Computed values

Task: estimate the rev-vdW-DF2 result for GeBi2Te4 [R-3m].
Answer: cell length a 4.360 Å, cell length c 41.50 Å, theoretical density 7.300 g/cc, mean nearest-neighbour (NN) spacing 3.049 Å and mean interlayer distance 13.83 Å
Measurements on it find a = 4.322 Å (trigonal) and a density of 7.54 g/cm³ (hexagonal, experimental density).

Q: What does PBE give for F substituting for O (site 2 of 4) in MgZnW2O8 [P2] (1 in 16)?
A: The cell length a is 4.742 Å, the length of lattice vector b is 5.793 Å, the cell length c is 5.041 Å, the ⟨d_NN⟩ (dopant site, 3-fold coordination) is 2.191 Å and the change in cell volume per atom is 1.451 %.

Q: What does LDA give for Se substituting for Cl in CuCl [Pa-3] (1 in 16)?
A: The cell length a is 6.360 Å, the ⟨d_NN⟩ (dopant site, 4-fold coordination) is 2.302 Å and the change in cell volume per atom is 0.856 %.

Task: estimate the PBE result for tin replacing indium (SnIn) in LiTl2InF6 [Fm-3m] (substituted fraction x = 1/4).
Answer: cell length a 8.587 Å, ⟨d_NN⟩ (dopant site, 6-fold coordination) 2.181 Å and change in cell volume per atom 0.964 %

Task: estimate the r2SCAN result for phosphorus replacing sulfur (PS) in ThSiS [I4/mmm] (substituted fraction x = 1/10).
Answer: cell length a 3.910 Å, cell length c 17.29 Å, ⟨d_NN⟩ (dopant site, 5-fold coordination) 2.891 Å and change in cell volume per atom 0.321 %

Task: estimate the PBE result for gallium replacing zinc (GaZn) in ordered Mg0.5Zn0.5O [R3m] (+3% (0001) biaxial strain ({111} of the parent cubic lattice), 1 out of 7 replaced).
Answer: cell length a 3.369 Å, cell length c 15.66 Å, ⟨d_NN⟩ (dopant site, 4-fold coordination) 1.929 Å and change in cell volume per atom 0.472 %

Q: What does r2SCAN give for ordered Ta0.5Nb0.5C [P-3m1]?
A: The cell length a is 3.701 Å and the cell length c is 8.850 Å.

Q: What does LDA give for strontium replacing potassium (SrK) in ordered K0.5Na0.5H [P4/mmm] (with 10% strontium)?
A: The cell length a is 3.629 Å, the cell length c is 5.122 Å, the ⟨d_NN⟩ (dopant site, 6-fold coordination) is 2.428 Å and the change in cell volume per atom is -0.434 %.

Q: What does PBEsol give for gallium replacing germanium (GaGe) (site 5 of 7) in Ge7C [P3m1] (with 14.3% gallium)?
A: The cell length a is 3.762 Å, the cell length c is 13.03 Å, the ⟨d_NN⟩ (dopant site, 4-fold coordination) is 2.439 Å and the change in cell volume per atom is -0.867 %.

Q: What does PBEsol give for silicon replacing aluminum (SiAl) (site 1 of 2) in thiogallate-type CdAl2S4 (with 10% silicon)?
A: The cell length a is 5.647 Å, the cell length c is 9.838 Å, the ⟨d_NN⟩ (dopant site, 4-fold coordination) is 2.148 Å and the change in cell volume per atom is 1.390 %.

Q: What does PBEsol give for a (001) slab of YbTe (thickness t ≈ 12 Å)?
A: The cell length a is 4.355 Å, the mean nearest-neighbour (NN) spacing is 3.044 Å and the thickness between the outermost atoms is 9.519 Å.

Q: What does PBE+D3(BJ) give for BiTe [P-3m1]?
A: The cell length a is 4.425 Å and the cell length c is 23.80 Å.
When it is measured, a = 6.47 Å (298 K).

Task: estimate the LDA result for Hf3ZrN4 [Imm2].
Answer: cell length a 3.111 Å, length of lattice vector b 10.73 Å and cell length c 5.390 Å

Q: What does PBEsol give for γ-SnF2?
A: The cell length a is 5.050 Å, the cell length c is 8.245 Å, the theoretical density is 4.950 g/cc, the mean nearest-neighbour (NN) spacing is 2.107 Å and the separation of the closest pair of atoms is 2.107 Å.
When SnF2 (monoclinic, C2/c) is measured, the density is 4.87 g/cm³ (293 K).

Q: What does PBE give for BaGa2As2 [P21/c]?
A: The cell length a is 7.625 Å, the length of lattice vector b is 10.12 Å, the cell length c is 7.719 Å, the theoretical density is 5.274 g/cc, the mean nearest-neighbour (NN) spacing is 2.701 Å and the conventional unit-cell parameter β is 115.6 deg.
Experimentally, it has a = 7.495 Å (single crystal, single-crystal X-ray diffraction, on the paper's own axes). Experimentally, BaGa2As2 (phase not stated) has a density of 5.53 g/cm³ (200 K, calculated from X-ray cell).

Task: estimate the LDA result for ordered Hf0.5Ti0.5O2 [P-421m].
Answer: cell length a 4.666 Å and cell length c 6.112 Å

Q: What does PBEsol give for LiOs2AgO6 [R32]?
A: The cell length a is 5.282 Å and the cell length c is 13.11 Å.

Task: estimate the PBEsol result for HfZrCN [R3m].
Answer: cell length a 3.245 Å and cell length c 31.75 Å

Q: What does PBE+D3(BJ) give for Pb substituting for Bi (next to 1 Se and 5 Te) in Bi3SbSeTe5 [P1] (1 in 9)?
A: The cell length a is 4.319 Å, the length of lattice vector b is 7.450 Å, the cell length c is 10.33 Å, the ⟨d_NN⟩ (dopant site, 6-fold coordination) is 3.153 Å and the change in cell volume per atom is -0.777 %.

Task: estimate the r2SCAN result for Zn6S2SeTe3 [P3m1].
Answer: cell length a 4.101 Å and cell length c 20.19 Å

Q: What does PBE give for F substituting for O (3-fold site) in ZrO2 [Pca21] (12.5% F)?
A: The cell length a is 5.314 Å, the length of lattice vector b is 5.143 Å, the cell length c is 5.180 Å, the ⟨d_NN⟩ (dopant site, 3-fold coordination) is 2.290 Å and the change in cell volume per atom is 1.536 %.

Task: estimate the PBE result for a two-dimensional crystal of GeSe2.
Answer: cell length a 3.627 Å and thickness between the outermost atoms 3.033 Å

Q: What does PBE give for S substituting for P (3-fold site) in InBP2 [R3m] (under -1% of biaxial strain in the (0001) plane (on the ordered crystal's own axes), 1 in 14)?
A: The cell length a is 3.646 Å, the cell length c is 18.99 Å, the ⟨d_NN⟩ (dopant site, 3-fold coordination) is 2.451 Å and the change in cell volume per atom is -0.088 %.

Q: What does PBE+D3(BJ) give for SnGeS2Se2 [Pm]?
A: The cell length a is 5.863 Å, the length of lattice vector b is 3.634 Å, the cell length c is 6.308 Å, the theoretical density is 5.108 g/cc, the mean nearest-neighbour (NN) spacing is 2.528 Å and the conventional unit-cell parameter β is 90.11 deg.

Task: estimate the PBE result for copper replacing nickel (CuNi) in CoNi2Si6 [P-3m1] (with 25% copper).
Answer: cell length a 3.847 Å, cell length c 9.404 Å, ⟨d_NN⟩ (dopant site, 8-fold coordination) 2.411 Å and change in cell volume per atom 2.120 %

Q: What does LDA give for HfNbCN [R3m]?
A: The cell length a is 3.148 Å, the cell length c is 15.49 Å, the theoretical density is 11.15 g/cc, the mean nearest-neighbour (NN) spacing is 2.217 Å and the separation of the closest pair of atoms is 2.198 Å.

Task: estimate the r2SCAN result for ruthenium replacing iridium (RuIr) in ThIr3B2 [P6/mmm] (substituted fraction x = 1/18).
Answer: cell length a 5.470 Å, cell length c 3.218 Å, ⟨d_NN⟩ (dopant site, 4-fold coordination) 2.258 Å and change in cell volume per atom -0.168 %

Task: estimate the PBEsol result for Na3OBr antiperovskite.
Answer: cell length a 4.549 Å, theoretical density 2.908 g/cc, mean nearest-neighbour (NN) spacing 2.463 Å and mean separation ⟨d⟩ between bromine and its 12 closest neighbors 3.217 Å
Experimentally, it has a = 4.562 Å (powder, synchrotron XRD).

Q: What does r2SCAN give for indium replacing cadmium (InCd) (next to 3 S and 1 Te) in Cd2MgZnS3Te [Pm] (substituted fraction x = 1/8)?
A: The cell length a is 6.813 Å, the length of lattice vector b is 4.210 Å, the cell length c is 7.182 Å, the ⟨d_NN⟩ (dopant site, 4-fold coordination) is 2.689 Å and the change in cell volume per atom is 1.155 %.

Task: estimate the PBEsol result for Ni3Cu3Sb2 [P-4m2].
Answer: cell length a 3.737 Å and cell length c 7.544 Å

Task: estimate the r2SCAN result for zinc replacing aluminum (ZnAl) in GaAlB4N6 [Cm] (substituted fraction x = 1/6).
Answer: cell length a 10.25 Å, length of lattice vector b 2.731 Å, cell length c 6.719 Å, ⟨d_NN⟩ (dopant site, 4-fold coordination) 1.876 Å and change in cell volume per atom 0.200 %

Task: estimate the PBEsol result for Ru4CoNiAl6 [Cmmm].
Answer: cell length a 4.115 Å, length of lattice vector b 12.36 Å, cell length c 5.987 Å, theoretical density 7.461 g/cc, mean nearest-neighbour (NN) spacing 2.518 Å and separation of the closest pair of atoms 2.494 Å